Calculated properties

At the HISS level, the V(S)× defect (next to 3 Mn) in a sheet of Mn2TiS6 (27-atom cell) shows a calculated largest spacing between adjacent energy levels near the Fermi level of 0.314 eV, a total magnetization of the cell of 20 μ_B and a largest local magnetic moment (spin contribution) of 3.866 μ_B.

According to HISS, the Co(Li) defect in LiK2Sb (Cmcm) (1 in 8) has a calculated largest spacing between adjacent energy levels near the Fermi level of 1.656 eV, a calculated HOMO-LUMO energy gap ΔEHL of 1.656 eV, a total magnetization of the cell of 2 μ_B and a largest local magnetic moment (spin contribution) of 1.999 μ_B.

At the hybrid DFT (HSE06) level, the V(As)× defect (site 4 of 4) in ordered AlAs0.8Sb0.2 (Cm) (50-atom cell) shows a calculated largest spacing between adjacent energy levels near the Fermi level of 0.650 eV, a calculated HOMO-LUMO energy gap ΔEHL of 0.650 eV, a total magnetization of the cell of 1 μ_B and a largest local magnetic moment (spin contribution) of 0.085 μ_B.

Experiment gives undoped Zn4B6O13 (I-43m) a band gap of 5.71 eV (UV cutoff edge in transmission). At the HSE12 level, the Se(O) defect (4-fold site) in Zn4B6O13 (I-43m) (3.85% Se) shows a calculated largest spacing between adjacent energy levels near the Fermi level of 5.524 eV and a calculated HOMO-LUMO energy gap ΔEHL of 5.524 eV.